Simulation summary

BeGa$_{2}$Te$_{4}$ (I$\bar{4}$, tetragonal); r²SCANh (remark: without LO-TO splitting); top zone-centre optical mode 449 cm-1
dolomite-type MgSn(BO$_{3}$)$_{2}$; r²SCANh (remark: without LO-TO splitting); top zone-centre optical mode 1264 cm-1
BeSiP2 (I-42d); DFT (r2SCAN) (remark: without LO-TO splitting); top zone-centre optical mode 595 cm-1
Sr$_{6}$ScAl(BO$_{3}$)$_{6}$ (R$\bar{3}$, rhombohedral); r²SCANh (remark: without LO-TO splitting); top zone-centre optical mode 1357 cm-1
SrLaZnRuO$_{6}$ (Pc, monoclinic); DFT (r2SCAN) (remark: without LO-TO splitting); top zone-centre optical mode 709 cm-1
TeSeO$_{4}$ (Ima2, orthorhombic); hybrid DFT (HSE06) (remark: without LO-TO splitting); top zone-centre optical mode 862 cm-1
LaZrSbO$_{6}$ (P312, trigonal); PBE0 (remark: without LO-TO splitting); top zone-centre optical mode 675 cm-1
InGa$_{3}$O$_{6}$ (Cm, monoclinic); DFT (r2SCAN) (remark: without LO-TO splitting); top zone-centre optical mode 769 cm-1
t-hafnium dioxide; DFT (r2SCAN) (remark: without LO-TO splitting); top zone-centre optical mode 676 cm-1; vs observed: HfO2 (P21/c): highest zone-centre phonon = 773 cm⁻¹ (Raman scattering)
AsSe$_{2}$ (C2, monoclinic); r²SCANh (remark: without LO-TO splitting); top zone-centre optical mode 289 cm-1
stillwellite-type BaBAsO$_{5}$; hybrid DFT (HSE06) (remark: without LO-TO splitting); top zone-centre optical mode 1133 cm-1
Ba$_{3}$Ga$_{4}$O$_{9}$ (P$\bar{1}$, triclinic); PBE0 (remark: without LO-TO splitting); top zone-centre optical mode 761 cm-1